Compound & Space group & System & Theory & Remark & Result & measured \\
\hline
PtNi$_2$Si$_4$ & R$\bar{3}$m & - & DFT (PBEsol) & - & bulk modulus B$_0$ 180 GPa & - \\
Li$_2$EuGeS$_4$ & I$\bar{4}$2m & -0.75% biaxial strain in the (100) plane & DFT (r2SCAN) & - & theoretical energy gap 0.2 eV & unstrained Li2EuGeS4 (tetragonal, I-42m): band gap = 2.54 eV \\
CrGa & P4/nmm & - & hybrid DFT (HSE06) & - & theoretical energy gap 0.0 eV & - \\
Sr2NdRuO6 & Fm-3m & - & DFT (r2SCAN) & doubtful & max. atomic spin moment m$_s$ 2.553 μB & - \\
Y$_2$GeCl$_2$ & R$\bar{3}$m & - & r²SCAN+D3(BJ) & - & V/N 26 Å³/atom & - \\
A15 V$_3$Pb & - & - & hybrid DFT (HSE06) & - & V/N 15 Å³/atom & volume = 15.04 Å³/atom (diffraction) \\
Hg3Zn3Se4Te2 & P3m1 & - & PET-MAD-S 1.6 (machine-learned potential) & - & V/N 28 Å³/atom & - \\
Cu$_4$As$_6$N$_{12}$O & I$\bar{4}$3m & at 6 GPa & DFT (r2SCAN) & - & max. atomic spin moment m$_s$ 0.552 μB & - \\
Ta2Sn2S7Se & P3m1 & at 2 GPa & rVV10 & - & D(E) averaged from about 0.4 eV below to about 0.4 eV above E$_F$ 0.335 states/eV per atom & - \\
MgCdSi2As4 & I-4 & - & DFT (PBEsol) & - & Debye temperature derived from elastic moduli 302.8 K & - \\
tristrontium tungstate (Sr$_3$WO$_6$) & C2/m & - & DFT (PBEsol) & - & formation energy from the elements -2.8 eV atom⁻¹ & - \\
RuCu$_5$Al$_4$ & P3m1 & - & PBEsol+DMFT & - & largest long-lived d-shell local moment in the paramagnetic state 0.410 μB; maximum equal-time d-shell moment 1.561 μB; quasiparticle mass enhancement 1/Z 1.224 & - \\
Pd$_3$Bi & I4/mmm & - & hybrid DFT (HSE06) & - & D(E) averaged from about 0.2 eV below to about 0.2 eV above E$_F$ 0.325 states/eV per atom; avg. Fermi velocity v$_F$ 7.089 10⁵ m/s & - \\
LaClAt2 & R3m & - & rev-vdW-DF2 & - & V/N 39 Å³/atom & - \\
yttrium sesquisulfide (Y$_2$S$_3$) & Fddd & +2% biaxial strain in the (001) plane & HSE12 & - & theoretical energy gap 3.1 eV & unstrained Y2S3 (monoclinic, P21/m): band gap = 2.58 eV \\
AgSe$_2$O$_5$ & C2/c & -4.5% biaxial strain in the (001) plane & r²SCAN+D3(BJ) & - & E$_{strain}$ 12.94 meV per atom; mean biaxial stress (tension positive) -2.719 GPa & - \\
KCO$_2$H & Cmcm & - & DFT (PBEsol) & - & Hill shear modulus 10.18 GPa; polycrystalline Young's modulus (Hill) 26.40 GPa; ν (Hill average) 0.296; isotropic aggregate V$_P$ 4.144 km/s; polycrystalline transverse sound velocity 2.230 km/s & - \\
Y$_3$Ni$_4$Si$_4$ & Immm & - & r²SCAN+rVV10 & - & formation energy from the elements -0.8 eV atom⁻¹ & - \\
LaPd$_6$Bi & P4/mmm & - & OFR2 & - & V/N 17 Å³/atom & - \\
wurtzite-stannite Cu2ZnGeS4 & Pmn21 & +0.8% uniaxial strain along [010] & r²SCAN+rVV10 & - & theoretical energy gap 0.9 eV & unstrained Cu2ZnGeS4 (Pmn21): band gap = 2.02 eV (300 K, polarized absorption) \\
Zn$_2$In$_2$As$_2$SeS & Pm & +3.38% shear strain between [100] and [010] & TASK & - & theoretical direct band gap 1.293 eV & - \\
C28H18N6 & P-1 & - & GLLB-SC & - & theoretical energy gap 0.5 eV & - \\
InGa$_2$AlP$_4$ & P$\bar{4}$2m & - & DFT (r2SCAN) & - & single-crystal elastic constant C33 132.8 GPa; single-crystal elastic constant C44 62.57 GPa; ν (Hill average) 0.254; empirical-model Hv 7.449 GPa; isotropic aggregate V$_P$ 6.193 km/s; polycrystalline transverse sound velocity 3.558 km/s & - \\
ZrS2 & - & sheet, on the lattice of SnS2 & CHGNet 0.3.0 (machine-learned potential) & - & lowest q = 0 optical phonon frequency ν$_{opt}$ (minus sign if imaginary) 177.0 cm⁻¹ & - \\